| Crystal | Space group | System | expt. | Theory | Cell volume per atom [Å3/atom] |
|---|---|---|---|---|---|
| MoRu₃Ni₂ | Amm2, No. 38 | uniaxial [100] strain of +1% | - | MACE-MPA-0 (machine-learned potential) | 13 |
| MnAl₆Sn₂ | P-62m, No. 189 | - | - | DFT (PBEsol) | 18 |
| Hf₅Ta | P-62m, No. 189 | - | - | DFT (r2SCAN) | 22 |
| SnPt₂S₃Se₃ | P3m1, No. 156 | - | - | HSE06+D3 | 22 |
| LaYO3 | R-3 | at 6 GPa | - | DFT (r2SCAN) | 15 |
| CeAsSb | P4/nmm, No. 129 | - | - | DFT (PBEsol) | 24 |
| MgCu2WN4 | I-42m | - | - | DFT (r2SCAN) | 12 |
| Rb₂CoF₄ | I4/mmm, No. 139 | uniaxial [110] strain of +1% | - | DFT (PBEsol) | 16 |
| CsBrF₆ | R-3m, No. 166 | - | CsBrF6 (R-3): volume 17.48 Å³/atom (diffraction) | hybrid DFT (HSE06) | 19 |
| Cu₂MnZrS₄ | Fmm2, No. 42 | - | - | DFT (r2SCAN) | 20 |
| NbMoTi₄Si₂C₈ | Pm, No. 6 | - | - | DFT (r2SCAN) | 12 |
| HfTiS3Se | Cm | - | - | rev-vdW-DF2 | 21 |
| Mg₃La₂LuN₃O₃ | C2/m, No. 12 | - | - | HISS | 14 |
| La₂Au₂Cu | C2/m, No. 12 | - | - | DFT (r2SCAN) | 25 |
| ScPtCuGa | F-43m, No. 216 | - | - | PET-OMat-S (machine-learned potential) | 16 |
| CrSn4C5 | P3m1 | - | - | DFT (PBEsol) | 15 |